Compound; Space group; Case; expt.; Functional; Remark; Result
Hg7Pt2Rb3; I4/mmm; -; -; r²SCAN+rVV10; -; "elongation of the equilibrium crystal shape 1; flatness of the crystal's equilibrium form 1.948; area fraction of the dominant facet family in the Wulff shape 48 %; ⟨γ⟩_Wulff 0.38 J/m2; ΔEf (5 nm particle) -0.131 eV atom⁻¹; particle sphericity from the Wulff construction 0.84"
weberite-type La3TaO7; Cmcm; -; -; DFT (r2SCAN); -; "density 7.14 g/cm3; E_compound − E_competing phases -52 meV per atom; cohesive energy of the solid 7.25 eV atom⁻¹"
cubic pyrochlore Ge2O7Sc2; -; -; -; DFT (r2SCAN); -; "density 5.20 g/cm3; E_compound − E_competing phases -8 meV per atom; cohesive energy of the solid 6.02 eV atom⁻¹"
Co6Nb5Ta2; R-3m; -; -; DFT (r2SCAN); -; calculated energy gap 0.0 eV
PbTe3; P4/mmm; compare: mixture; -; RPBE against the same mixture relaxed again; -; RPBE reaction energy for formation from the competing phases 78 meV per atom
Mg3Nb6O11(0001) surface; P-3m1; -; -; DFT-PBEsol; -; electron work function 3.3 eV
Ag2CdSSe3Sn(11-2) surface; Cm; -; -; r²SCAN+rVV10; -; surface formation energy 0.5 J/m2
Ga2Mg2O5; Pbcm; -; -; hybrid DFT (HSE06); -; calculated direct band gap 4.30 eV
C12TeF10; P21; -; -; hybrid DFT (HSE06); -; calculated direct band gap 3.74 eV
AgAuPd2; R3m; -; -; DFT (r2SCAN); -; "density 13.35 g/cm3; E_compound − E_competing phases 55 meV per atom; cohesive energy of the solid 3.67 eV atom⁻¹; N(EF) 0.70 per eV per atom"
Ag2AlGaSe4; I-4; -; -; DFT (r2SCAN); -; E_f -0.6 eV atom⁻¹
Nb3Te2; I4/mmm; -; -; rev-vdW-DF2; -; "elongation of the equilibrium crystal shape 1; flatness of the crystal's equilibrium form 4; area fraction of the dominant facet family in the Wulff shape 66 %; ⟨γ⟩_Wulff 0.50 J/m2; ΔEf (5 nm particle) -0.215 eV atom⁻¹; particle sphericity from the Wulff construction 0.69"
GaPSZn; P3m1; -; -; DFT (r2SCAN); -; "shear modulus μ 46 GPa; elastic modulus 116 GPa"
AgScSe2; P3m1; -; -; hybrid DFT (HSE06); -; calculated energy gap 2.0 eV
CaMg7O12Zn4(02-21) surface; P3m1; -; -; DFT (r2SCAN); -; surface formation energy 1.3 J/m2
NbW8; R-3; (01-12) surface; -; DFT (r2SCAN); -; surface formation energy 3.8 J/m2
Ag2ZnSnTeSe3; Cm; -; -; r²SCAN+rVV10; -; "shear modulus μ 14 GPa; elastic modulus 39 GPa"
AlC2Cr3 MAX phase; -; -; -; DFT-PBEsol; -; "shear modulus μ 126 GPa; elastic modulus 316 GPa"
monoclinic MoTe2; -; -; MoTe2 (P63/mmc): volume = 24.96 Å³/atom (diffraction); r²SCAN+D4; -; V/N 26 Å^3/atom
FeSi3Zr3; C2/m; -; -; DFT (r2SCAN); -; "elongation of the equilibrium crystal shape 1.05; flatness of the crystal's equilibrium form 1.01; area fraction of the dominant facet family in the Wulff shape 14.8 %; ⟨γ⟩_Wulff 1.97 J/m2; ΔEf (5 nm particle) -0.595 eV atom⁻¹; particle sphericity from the Wulff construction 0.95"
Ba2O8Ti3; C2/m; Lu-for-Ba substitution; -; the study of a defect in HSE06 (with r²SCAN's lattice and size correction); -; "EC − ED (HSE06) 0.76 eV; HSE06 energy separation between the deepest defect level and the nearest band edge 0.76 eV"
Ga5P3Te3; Cc; -; -; hybrid DFT (HSE06); -; V/N 25 Å^3/atom
Br2Cl2MgNa2; Pbam; -; -; r²SCAN+rVV10; -; magnetic moment 0.0 μB/atom
Hf2Si; I4/mcm; -; -; r²SCAN+rVV10; -; B0 151 GPa
C15 Al2Sc(100) surface; -; -; -; DFT (r2SCAN); -; surface formation energy 1.5 J/m2
BaSbTe3; P2_12_12_1; -; -; a search for surface states (r²SCAN+rVV10); "may differ on a face or cut of like energy; a narrow gap among heavy atoms, without spin-orbit coupling"; surface band gap (semilocal DFT) 0.00 eV
MnPt6Cu; Fm-3m; (211) surface; -; DFT (r2SCAN); -; surface formation energy 2.0 J/m2
MoP2Ru3(001) surface; Pmn2_1; -; -; DFT (r2SCAN); -; surface formation energy 2.4 J/m2
Al2Sn(BO3)2F2; I41/amd; (110) surface; -; DFT (r2SCAN); -; surface formation energy 1.0 J/m2
Hf5Si3N; P63/mcm; (10-10) surface; -; DFT (r2SCAN); -; electron work function 4.4 eV
AlGa3O6; R-3; -; -; hybrid DFT (HSE06); -; magnetic moment 0.0 μB/atom
NdTe2Tl; R-3m; -; -; r²SCAN+rVV10; -; V/N 36 Å^3/atom